Simulation summary

At the DFT (PBE) level, monoclinic barium calcium titanium oxide BaCaTi2O6 (Pm) (remark: doubtful: it includes the strain energy of another functional's geometry) shows a ΔHf of -3.03 eV/atom.

At the DFT (PBE) level, MgZnSe2 (P3m1) (+2.25% uniaxial strain along [0001], other dimensions held) shows a strain energy Es of 2.623 meV/atom and a stress along the uniaxial loading direction (positive for tension) of 1.874 GPa.

At the WC level, beta-CoAl (+2% (001) biaxial strain) shows a density of states N(E) averaged over approximately EF ± 0.2 eV of 0.483 states/eV per atom and a mean Fermi speed of 2.693 10⁵ m/s.

At the DFT-LDA level, triclinic magnesium tin sulfide MgSnS3 (P1) shows a hole effective mass (harmonic mean over directions) of 1.005 m0.

At the SevenNet-l3i5 (machine-learned potential) level, wolframite-type NiWO4 (remark: not the ground state) shows a V/N of 11.2 Å3/atom. When it is measured, the volume is 10.65 Å³/atom (diffraction).

At the PET-OMat-S (machine-learned potential) level, orthorhombic Th3In5 intermetallic (Cmcm) shows a ΔHf of -0.36 eV/atom.

According to MACE-MPA-0+D3(BJ) (machine-learned potential), tetragonal potassium lanthanum hafnium oxide KLaHf2O6 (I-42m) (-1.5% axial strain in the [001] direction) has a V/N of 13.5 Å3/atom.

According to DFT (PBE), trigonal HgSiNP (P3m1) (-1.5% axial strain in the [11-20] direction) (remark: doubtful: the gap is so narrow that the bands may be crossed or inverted) has a calculated Eg^dir of 0.018 eV.

According to r2SCAN meta-GGA, MoB (I41/amd) (+3% biaxial strain in the (100) plane) has a density of states N(E) averaged over approximately EF ± 0.2 eV of 0.355 states/eV per atom, a strain energy Es of 35.27 meV/atom and an avg. in-plane stress (+ = tension) of 17.42 GPa.

At the DFT (PBEsol) level, chalcopyrite BeSiN2 (I-42d) (+1.6% uniaxial strain along [001]) shows a V/N of 8.4 Å3/atom. In the lab, unstrained BeSiN2 (Pna21) shows a volume of 8.36 Å³/atom (diffraction).

At the GW (G0W0@PBE) level, monoclinic aluminum gallium nitride AlGa2N3 (Cc) (-1.5% axial strain in the [100] direction) shows a calculated Eg^dir of 3.820 eV. As measured, AlGa2N3 (alloy, P63mc) has a band gap of 4.09 eV (film, photoluminescence peak).

At the DFT (PBEsol) level, rhombohedral gold antimonide Au5Sb (R32) (-0.8% (0001) biaxial strain) shows a density of states N(E) averaged over approximately EF ± 0.2 eV of 0.319 states/eV per atom and an avg. in-plane stress (+ = tension) of -0.779 GPa.